DFT results

Compound & Symmetry & System & Theory & Computed direct gap E_g,dir [eV] & experimental value \\
\hline
rhombohedral Li₂TaVO₆ & R3 & - & DFT-PBE & 2.517 & - \\
hexagonal ordered Ge₁.₅Si₁.₅N₄ & P6̄ & -0.8% biaxial strain in the (0001) plane & HSE06@PBE & 4.903 & - \\
tetragonal Ga₂Te₅ & I4/m & - & DFT-HSE06 & 1.352 & Ga2Te5 (I4/m): smallest direct gap = 1.36 eV (film, optical absorption corrected for scattering) \\
tetragonal BaO2 & I4/mmm & -2% biaxial strain in the (110) plane & DFT-PBEsol & 2.071 & - \\
tetragonal NaZnP & P4/nmm & - & HSE06@PBE & 1.715 & - \\
Al4Sb3P & P-43m & +3% uniaxial strain along [111], other dimensions held & DFT-PBEsol & 0.769 & - \\
trigonal ordered Mg₀.₅Zn₀.₅O & P3m1 & +1% biaxial strain in the (0001) plane & DFT (LDA) & 1.815 & Mg0.5Zn0.5O (alloy, P63mc): band gap = 4.5 eV (film) \\
In2GaAl2P5 & R3m & +1% biaxial strain in the (10-10) plane & HSE06+D3(BJ) & 1.879 & - \\
trigonal CdBe₅Se₆ & P3m1 & - & HSE06@PBE & 2.384 & - \\
Mg3Be3Zn2S8 & C2/m & at 8 GPa & PW91 & 1.452 & - \\
tetragonal CdAlGaS₄ & I4̄ & -2% biaxial strain in the (110) plane & rev-vdW-DF2 & 2.207 & - \\
trigonal ordered Ga₀.₃₇₅Al₀.₆₂₅N & P3m1 & P3m1 order with 25% unlike pairs & DFT-PBEsol & 2.861 & - \\
orthorhombic HfWO₅ & Pmn2₁ & - & DFT-HSE06 & 2.208 & - \\
Sc2O2Se & I-4m2 & - & DFT-PBE & 1.013 & - \\
tetragonal CdGa₂GeN₄ & I4̄ & +1.5% biaxial strain in the (001) plane & WC & 0.790 & - \\
cubic CsPbBr3 & Pm-3m & - & GW (G0W0 from LDA) & 2.521 & - \\
monoclinic Pb₂HfSnO₆ & C2/m & - & DFT-HSE06 & 3.539 & - \\
vacancy-ordered double perovskite Cs₂SnCl₆ & - & - & PBE0@PBE & 4.723 & band gap = 3.9 eV (vacancy-ordered double perovskite) \\
AlGaHfMoO8 & Cm & +2.4% biaxial strain in the (010) plane & GLLB-SC & 3.507 & - \\
tetragonal GeLaYO₄ & I4mm & - & DFT-PBE & 0.635 & - \\
cubic HfOS & P2₁3 & - & HSE06@PBE & 4.864 & - \\
monoclinic ordered MoS₀.₇₅Se₁.₂₅ & Pm & - & HSE06@PBE & 1.604 & - \\
cubic Ca₆N₂SbAs & Fm3̄m & +1.2% biaxial strain in the (110) plane & DFT-PBE & 0.535 & - \\
cubic ordered Mg₀.₇₅Zn₀.₂₅O & P4̄3m & -1.5% biaxial strain in the (001) plane, other dimensions held & HSE06@PBE & 4.445 & - \\